When NbMo$_5$ (space group #12) is calculated with DFT-r2SCAN, the atomic volume is 16.0 Å³/atom.
When Hf5C4N (space group C2/m) is calculated with PET-OMat-S (machine-learned potential), the atomic volume is 12.4 Å³/atom.
When the (110) surface of LiMgN (space group F-43m) (7.0 Å film) is calculated with sX-LDA, the calculated minimum direct band gap is 1.857 eV. As measured, bulk LiMgN (alloy, Fm-3m) has a band gap of 3.3 eV.
When a (11-20) slab of Mo$_2$Ru$_3$Ni (space group #156) (5.4 Å thick film) is calculated with r²SCAN+rVV10, the surface energy σ is 3.20 J/m².
We ran rev-vdW-DF2 on the (101) surface of Mg2Rh3In (space group P4/mmm) (11.9 Å film) (remark: doubtful: it includes the strain energy of another functional's geometry) and found that its surface energy σ is 1.93 J/m².
When Cr2NiB2 (space group Immm) is calculated with DFT-HSE06 (remark: doubtful: it includes the strain energy of another functional's geometry), the heat of formation is 0.07 eV per atom.
When GeBiGaTe4 (space group R3m) is calculated with DFT (LDA) (remark: doubtful: it includes the strain energy of another functional's geometry), the heat of formation is -0.15 eV per atom.
When the (110) surface of YbBr2 (space group Pnnm) (9.3 Å film) is calculated with DFT-PBEsol, the surface energy σ is 0.21 J/m².
We ran DFT-r2SCAN on a Cd dopant on a Pd site in Pd$_2$AuAl (space group #123) (1-in-16 replacement) (remark: doubtful) and found that its substitution energy E$_{sub}$ is 1.18 eV.
When a neutral B interstitial in PtCo7Si3Ge (space group Pm) (24-atom cell) is calculated with DFT-PBEsol, the density of states within about 0.4 eV of the Fermi energy is 0.792 states/eV per atom, the electron spin polarization in an energy window around E$_F$ is -13.91 %, the total magnetic moment per cell is 4.327 Bohr magnetons and the largest local magnetic moment (spin contribution) is 0.566 Bohr magnetons.
We ran DFT-PBEsol on the (111) surface of TaH2 (space group Fm-3m) (20.8 Å film) and found that its WF is 4.18 eV.
When Zr$_3$Ti$_3$GeSi$_2$ (space group #189) is calculated with DFT-r2SCAN, the a is 7.072 Å, the lattice constant c is 3.695 Å, the crystallographic density D$_x$ is 5.666 g/cm^3, the average distance from each atom to its closest neighbor is 2.684 Å and the average distance from Ti to its 12 nearest neighbors is 2.940 Å.